Computed values

VFeNi6 in Fm-3m was studied in GGA-PBE, where its magnetic moment per atom equals 0.63 μ_B/atom. Within GLLB-SC, hafnium titanate in I-4m2, No. 119 (-0.75% biaxial strain in the (001) plane) is found to have a theoretical minimum direct energy gap of 4.604 eV. Ti2VHfO8 in Pmm2, No. 25 was studied in r²SCAN (remark: doubtful), where its lattice parameter c equals 10.38 Å. ZnTe in P63mc (+2% biaxial strain in the (0001) plane) was studied in HSE06@PBE, where its theoretical E_gap equals 1.94 eV. In experiments on unstrained ZnTe (cubic, F-43m), the band gap is 2.26 eV (300 K). AlPAs2 in P-3m1, No. 164 was studied in LDA, where its average volume per atom equals 20.9 Å^3/atom. Within optB88-vdW, WTiO5 in Pm, No. 6 (+2% biaxial strain in the (001) plane) (remark: doubtful) is found to have a CBM effective mass of 0.76 m_e. titanium orthosilicate in C2, No. 5 was studied in GGA-PBEsol (remark: doubtful), where its directionally averaged hole effective mass (harmonic mean) equals 1.681 m_e. Within MACE-MPA-0 (machine-learned potential), Pt4IrAl3 in P3m1 is found to have a bulk modulus of 196 GPa. AgBiPCl in Pmn21 (-1.5% uniaxial strain along [100]) was studied in PBE0, where its theoretical E_gap equals 1.46 eV. GaInAs2 in P3m1, No. 156 (-0.5% biaxial strain in the (0001) plane) was studied in GGA-PBEsol, where its lowest ω_opt(Γ) (< 0 if imaginary) equals 44.15 cm^-1. Within MACE-MPA-0 (machine-learned potential), NbTi3O8 in Cmmm is found to have an average volume per atom of 11.2 Å^3/atom. Within r²SCAN, cinnabar (mercury sulfide) in P3221, No. 154 is found to have an average volume per atom of 25.4 Å^3/atom. In experiments on it, the volume is 23.55 Å³/atom (diffraction). CuNiCo in I4mm, No. 107 was studied in GGA-PBE, where its enthalpy of formation equals 0.06 eV per atom. GeSi7 in R3, No. 146 was studied in GGA-PBE, where its D(E) averaged from about 0.2 eV below to about 0.2 eV above EF equals 0.110 states/eV per atom. Within r²SCAN, Al5W in P6322, No. 182 (+0.8% uniaxial strain along [0001]) is found to have a mean lateral strain ε_lat of -0.150 %. Al3InN4 in P3m1, No. 156 (on the lattice of GaAl3N4) was studied in HSE, where its theoretical E_gap equals 2.79 eV. Within GGA-PBEsol, TaYLi4O6 in C2, No. 5 (+1.6% uniaxial strain along [100]) is found to have a longest O–neighbour distance in the first coordination sphere of 2.454 Å and a mean lateral strain ε_lat of -0.303 %. Within PET-OMat-S (machine-learned potential), AlNaSi in P4/nmm, No. 129 (+1% biaxial strain in the (110) plane, other dimensions held) is found to have a strain energy of 1.137 meV atom⁻¹ and an avg. in-plane stress (+ = tension) of 0.817 GPa. B20 NiSi in P213 was studied in SevenNet-l3i5 (machine-learned potential), where its average volume per atom equals 11.5 Å^3/atom. Experimentally, NiSi (Pnma) has a volume of 12.15 Å³/atom (diffraction). Within GGA-PBEsol, sodium carbide in I41/acd, No. 142 is found to have a bulk modulus of 31 GPa. Within GGA-PBEsol, GaIn2P2As in P3m1, No. 156 is found to have a bulk modulus of 67 GPa. PbTiO3 in Amm2 was studied in GGA-PBE, where its average nearest-neighbor distance equals 1.986 Å, its unit-cell edge length a equals 3.913 Å, its cell parameter along the b axis equals 5.694 Å, its lattice parameter c equals 5.852 Å and its mean distance d_avg of the 6 nearest atoms from the Ti site equals 2.030 Å. Within SevenNet-l3i5+D3(BJ) (machine-learned potential), ZrPtP2Br2 in Pm (remark: doubtful: it relaxed to a cell whose proportions differ from the given one's by over 8%) is found to have a lowest ω_opt(Γ) (< 0 if imaginary) of 35.34 cm^-1. In4Se3S in Pm-3m, No. 221 (-1.5% uniaxial strain along [111]) was studied in r²SCAN, where its D(E) averaged from about 0.2 eV below to about 0.2 eV above EF equals 0.474 states/eV per atom, its strain energy equals 0.485 meV atom⁻¹ and its uniaxial stress σ (positive in tension) equals -0.505 GPa.